DFT results

According to r²SCAN, Ti3RhC2 (P63/mmc) has a formation energy per atom of -0.9 eV atom⁻¹.
At the r²SCAN level, a MnGe2(101) slab (I4/mcm) (remark: on (101), O next to Mn, H to Ge and Mn) shows a ΔE‡_diss(H2O*, r²SCAN) of 1.08 eV, a r2SCAN E_act for surface dissociation of H2O (gas-phase initial state) of 0.57 eV and a H2O dissociation TS energy (r2SCAN) of 0.574 eV.
According to r²SCAN, TiP (P63/mmc) has a calculated density of 4.23 g/cm³, an atomization energy per atom of 5.35 eV atom⁻¹ and a density of states at the Fermi level of 0.391 per eV per atom. Experimentally, it has a density of 4.08 g/cm³ (crystal or theoretical maximum density).
According to HSE, Ba3Zn5In2O11 (F-43m) has a mean atomic volume of 14 Å³/atom. In experiments on Ba3Zn5In2O11 (F-43m), the volume is 14.19 Å³/atom (diffraction).
According to r²SCAN, Ta2CrRe (Fm-3m) (no spin) has a mean atomic volume of 16 Å³/atom.
At the r2SCAN+rVV10 level, the (310) surface of RbAu2Bi4 (P42/mnm) (remark: perhaps lowered by a distortion) shows a γ_surf of 0.5 J m-2.
At the HSE level, AlVO3 (R3c) shows a computed minimum vertical gap between the valence and conduction bands of 2.95 eV, a calculated density of 4.51 g/cm³ and a formation energy with respect to competing phases of 40 meV per atom.
According to the study of doping limits (r2SCAN, against HSE06's band edges), pyrochlore terbium tin oxide has an n-type doping limit below the CBM of 0.31 eV, a p-type Fermi-level pinning energy above the valence-band maximum of 1.04 eV and a lower of the n-type and p-type doping limits of 0.31 eV.
At the r²SCAN level, a ScPd2In4(111) slab (P4/mmm) (remark: perhaps lowered by a distortion) shows a γ_surf of 1.0 J m-2.
At the r²SCAN level, the B_i defect in Mo3Zn2N (P4132) shows a B–host binding energy for a single guest atom of -2.49 eV, a lattice volume expansion due to a single boron interstitial of 10.6 Å³ and a change in total magnetization of the cell upon insertion of one B atom of 0.00 μB.
At the r²SCAN level, Pt2Sn3 (P63/mmc) shows a mean atomic volume of 22 Å³/atom. Experimentally, Pt2Sn3 (P63/mmc) has a volume of 21.08 Å³/atom (diffraction).
According to G0W0 from r2SCAN, LaZrTa3O11 (C2) has a one-shot GW band gap of 5.40 eV.
According to r²SCAN, a TiPd2Al3(102) slab (P4/mmm) has a γ_surf of 1.7 J m-2.
At the r²SCAN level, MgPt2Ge (P63/mmc) shows a mean atomic volume of 17 Å³/atom.
According to r2SCAN+rVV10, Ba2In2Bi3 (C2/m) has an equilibrium crystal shape (ECS) elongation of 1.01, an equilibrium crystal shape (ECS) flatness of 1.228, an area fraction of the dominant facet family in the Wulff shape of 16 %, a weighted surface energy of the Wulff shape of 0.49 J m-2, a formation energy ΔE_f for a 5 nm crystallite of -0.554 eV atom⁻¹ and an equilibrium crystal shape (ECS) sphericity Ψ of 0.94.
At the r2SCAN+rVV10 level, trizinc diantimonide (Zn3Sb2) (P42/nmc) shows a mean atomic volume of 24 Å³/atom.